formula; symmetry; functional; result; experiment
tetragonal lanthanum oxyfluoride; -; DFT-r2SCAN; formation energy -4.1 eV per atom; LaOF (R-3m): formation enthalpy -1211 kJ/mol (powder, 298 K, oxide melt drop solution calorimetry)
Cr2CF2; P-3m1; r2SCAN+rVV10; "maximum on-site magnetic moment 2.46 μ_B; saturation magnetization 0.00 T; E(lowest non-FM order) − E(FM) -315 meV per magnetic atom"; -
CsDyCdSe3; Cmcm; DFT-r2SCAN; "ρ 5.58 g cm⁻³; energy relative to competing phases -7 meV atom⁻¹"; density 5.755 g/cm³ (orthorhombic, 153 K, X-ray density)
MnFeO3; Pnma; r2SCAN+rVV10; formation energy -1.9 eV per atom; -